Formula & Space group & Functional & Remark & Result & expt. \\
\hline
RbKTe & P6$_3$/mmc & HSE06 & - & computed minimum direct energy gap 2.34 eV; computed E$_{gap}$ with SO coupling 2.21 eV & - \\
ε-iron oxyhydroxide & - & HSE06 & - & computed minimum direct energy gap 3.27 eV; ρ 4.44 g/cm^3 & FeO(OH) (α, goethite, Pnma): density 4.269 g/cm³ (at STP) \\
anti-Ruddlesden-Popper Sr4Sb2O & I4/mmm & HSE06 & - & computed minimum direct energy gap 1.69 eV & - \\
CsLu$_3$O$_4$Br$_2$ & P4/mmm & HSE06 & - & computed minimum direct energy gap 3.33 eV & - \\
α-cesium molybdate & Pnma & HSE06 & - & computed minimum direct energy gap 6.30 eV; ρ 4.19 g/cm^3; decomposition energy (negative if stable) -184 meV/atom & density 4.38 g/cm³ (orthorhombic, 298 K) \\
scheelite-type lithium lutetium fluoride & - & r2SCAN0 & - & computed minimum direct energy gap 11.44 eV; ρ 6.31 g/cm^3; decomposition energy (negative if stable) -21 meV/atom & band gap 11.0 eV (scheelite), density 6.186 g/cm³ (scheelite, 300 K) \\
NaBeN & P6$_3$/mmc & HSE06 & - & computed minimum direct energy gap 2.28 eV & - \\
stillwellite-type strontium borophosphate & - & r2SCAN & - & computed minimum direct energy gap 6.28 eV & - \\
Sr$_2$BC$_2$N$_2$(CN) & Cm & r2SCAN & - & computed minimum direct energy gap 1.11 eV & - \\
Tl$_3$ScF$_6$ & P2$_1$/c & HSE06 & - & computed minimum direct energy gap 5.14 eV & - \\
Ba4Bi2O & I4mm & r2SCAN & - & computed minimum direct energy gap 0.92 eV & - \\
NaTiVO$_4$ & P2$_1$/m & HSE06 & - & computed minimum direct energy gap 2.44 eV & - \\
AcPdSb & F-43m & HSE06 & - & computed minimum direct energy gap 1.29 eV & - \\
CuGaTe$_2$ (copper gallium telluride) & P-4m2 & r2SCAN+rVV10 & - & computed minimum direct energy gap 0.25 eV & CuGaTe2 (I-42d): band gap 1.24 eV (at about 300 K) \\
NaLiLa2O4 & I-4m2 & HSE06 & - & computed minimum direct energy gap 4.46 eV & - \\
Bi$_2$O$_2$(TeO$_3$) & P2$_1$ & HSE06 & - & computed minimum direct energy gap 2.81 eV & Bi2O2(TeO3) (Aem2): band gap 3.21 eV \\
RbAlMo$_2$O$_8$ (rubidium aluminum molybdate) & P-3 & HSE06 & - & computed minimum direct energy gap 5.60 eV & - \\
K$_3$Cu$_3$As$_2$ & R-3m & HSE06 & - & computed minimum direct energy gap 2.05 eV & - \\
CaAl2Sb2O7 & R32 & HSE06 & - & computed minimum direct energy gap 4.64 eV & - \\
Tl$_2$CoPdF$_6$ & P4/mmm & r2SCANh & - & computed minimum direct energy gap 2.62 eV; ρ 7.62 g/cm^3 & - \\
MnO$_2$ (manganese dioxide) & P2/m & r2SCAN+U & - & computed minimum direct energy gap 1.41 eV & MnO2 (β, P42/mnm): band gap 0.26 eV \\
KAsTeO$_6$ & P312 & r2SCANh & - & computed minimum direct energy gap 5.04 eV; computed E$_{gap}$ with SO coupling 4.84 eV; ρ 4.30 g/cm^3; decomposition energy (negative if stable) -64 meV/atom & - \\
IF5 & I4 & HSE06 & - & computed minimum direct energy gap 6.94 eV & - \\
Cu2Mn3F10 & P1 & r2SCAN+U & - & computed minimum direct energy gap 0.92 eV & - \\
ScWN$_3$ & Pnma & HSE06 & - & computed minimum direct energy gap 0.47 eV & - \\
Sr$_3$CaTiO$_6$ & R-3c & r2SCAN & - & computed minimum direct energy gap 3.55 eV & - \\
AgNdSe$_2$ & P-42$_1$m & HSE06 & 4f levels left out & computed minimum direct energy gap 1.79 eV & - \\
NbI$_2$BrCl & Pmmm & HSE06 & - & computed minimum direct energy gap 0.77 eV & - \\
BaGa$_2$GeSe$_6$ (BGGSe) & P1 & HSEsol & - & computed minimum direct energy gap 2.87 eV; ρ 5.21 g/cm^3; decomposition energy (negative if stable) 7 meV/atom & BaGa2GeSe6 (R3): band gap 2.81 eV; BaGa2GeSe6 (trigonal, R3): density 5.201 g/cm³ (X-ray density) \\
Pb$_2$ZnF$_6$ & Fm-3m & HSE06 & - & computed minimum direct energy gap 4.96 eV & - \\
Li$_3$Hg$_2$Re$_3$O$_{12}$ & I-4m2 & HSE06 & - & computed minimum direct energy gap 3.87 eV & - \\
Na$_2$CdTiS$_4$ & P2/c & HSE06 & - & computed minimum direct energy gap 2.02 eV & - \\